First-principles data

ZnAl2GeN4 (space group Pm) was studied in MACE-MPA-0+D3(BJ) (machine-learned potential), where its volume equals 11 Å³ per atom.
Within MS1, tetragonal BeSc2SiN4 (space group I-42m, no. 121) is found to have a volume of 12 Å³ per atom.
Ag7Al2 (space group P-3m1) was studied in PBEsol, where its volume equals 16 Å³ per atom.
In experiments on unstrained TiCrP (P-62m), the volume is 12.96 Å³/atom (diffraction). Within PBEsol, TiCrP (space group P-62m) (+0.8% biaxial strain in the (0001) plane) is found to have a volume of 13 Å³ per atom.
Within r2SCAN, orthorhombic In5AlP5Sb (space group Pmm2, no. 25) (uniaxial [100] strain of +2%) is found to have a volume of 26 Å³ per atom.
Sr2RuAlO6 (space group Fm-3m) was studied in OFR2 (remark: not the ground state), where its volume equals 11 Å³ per atom.
Within PBEsol, Fe4TiSi3 (space group P4/mmm) (+2% biaxial strain in the (001) plane) is found to have a volume of 11 Å³ per atom.
Within SevenNet-l3i5+D3(BJ) (machine-learned potential), rhombohedral Sr2AgO2Br (space group R-3m, no. 166) is found to have a volume of 23 Å³ per atom.